## hexagonal AlPO₄ (aluminum phosphate) [P6₃mc]
GGA-PBE results
effective mass of electrons: 0.60 m_0

## MoSeTe [P63mc], -0.8% biaxial strain in the (0001) plane
PBE+D3(BJ) results
calculated VBM–CBM gap: 0.57 eV

## hexagonal Ac₃In [P6₃/mmc]
r²SCAN results
V/N: 38.6 Å³ per atom

## tetragonal AuCu₂ [I4/mmm]
r²SCAN results
density of electronic states g(E) within roughly 0.2 eV on either side of the Fermi level: 0.284 states/eV per atom
Fermi velocity averaged over the Fermi surface: 10.90 10⁵ m/s

## bilayer iridate Ir₂O₇Sr₃ [Ccce], -1% uniaxial strain along [100]
GGA-PBEsol results
remark: doubtful
density of electronic states g(E) within roughly 0.4 eV on either side of the Fermi level: 0.512 states/eV per atom

## rhombohedral Na₂NbO₆Ta [R3]
PW91 results
remark: doubtful
mh* (harmonic average over directions): 3.384 m_0

## monoclinic O₈Ti₃Zr [P2/m], -3% biaxial strain in the (010) plane
r²SCAN results
lowest optical-branch frequency at the BZ center (negative for an imaginary mode): -110.7 1/cm
average high-frequency dielectric constant: 6.444
isotropically averaged refractive index n(λ → ∞): 2.538

## rhombohedral Cu₂GaSr [R3̄m]
PET-MAD-S 1.6 (machine-learned potential) results
V/N: 20.7 Å³ per atom
experiment: volume = 20.96 Å³/atom (diffraction)

## MgHgBr4, sheet
GGA-PBEsol results
formation enthalpy: -1.10 eV atom⁻¹

## tetragonal BaCuO₄Sn [I4mm], at 2.5 GPa
GGA-PBEsol results
remark: doubtful
density of electronic states g(E) within roughly 0.2 eV on either side of the Fermi level: 0.148 states/eV per atom

## CuPt-ordered As₂GaIn [R3m]
GGA-PBE results
compression modulus: 53 GPa

## cubic Mn₂O₆SbSc [Fm3̄m]
GGA-PBE results
remark: not the ground state
V/N: 12.7 Å³ per atom